Calculated properties

HSE03 predicts that HgCdSSe (112̄0) [R3m, No. 160] (thickness t = 8.5 Å) has a theoretical electronic band gap of 1.69 eV.

PBE predicts that hcp Ru [P63/mmc] has a mean atomic volume of 13.8 Å3/atom. As measured, it has a volume of 13.57 Å³/atom (diffraction).

optB88-vdW gives a 2D slab of antimony sulfide (Sb₂S₃) [R3̄m, No. 166] (2 ML) an electron effective mass m* of 0.15 mₑ.

LDA predicts that a 2D slab of CdI2-type magnesium iodide (2 ML) has a cleavage energy E_cl of 0.18 J m-2.

r²SCAN predicts that Nb₄C₃N [Pm3̄m, No. 221] has a mean atomic volume of 11.1 Å3/atom.

LDA predicts that L21 AlRu₂Nb (110) (thickness t = 8.6 Å) has a WF of 4.75 eV.

PW91 gives Sn₄SrBa₃O₁₂ [P4̄2m, No. 111] (remark: doubtful: it includes the strain energy of another functional's geometry) an E_form of -2.31 eV per atom.

PW91 predicts that the (111) surface of diamond (carbon) (slab thickness 12.3 Å, H-passivated) has a theoretical E_g^dir of 2.778 eV. As measured, bulk C (diamond, Fd-3m) has a smallest direct gap of 7.3 eV (298 K).

r²SCAN predicts that a neutral zinc antisite on the phosphorus site (ZnP) in chalcopyrite zinc silicon phosphide (32-site supercell) (remark: doubtful) has a net spin magnetization integrated over the cell of 0.111 Bohr magnetons and a maximum atom-resolved spin moment of 0.008 Bohr magnetons.

PET-MAD-S 1.6+D3(BJ) (machine-learned potential) gives Bi₂Sb₄Se₆Te₃ [C2/m, No. 12] a Voigt–Reuss–Hill shear modulus of 18.49 GPa, a VRH Young's modulus of 47.29 GPa and a Poisson's ratio (Voigt–Reuss–Hill average) of 0.279.

PBE+D3(BJ) predicts that a 2D slab of Bi₄Se₃Te₃ [P2/m, No. 10] (2 ML) has a cleavage energy E_cl of 0.42 J m-2.

LDA predicts that the (010) surface of WMo4 [Fmmm] (4.4 Å film) has a WF of 4.73 eV.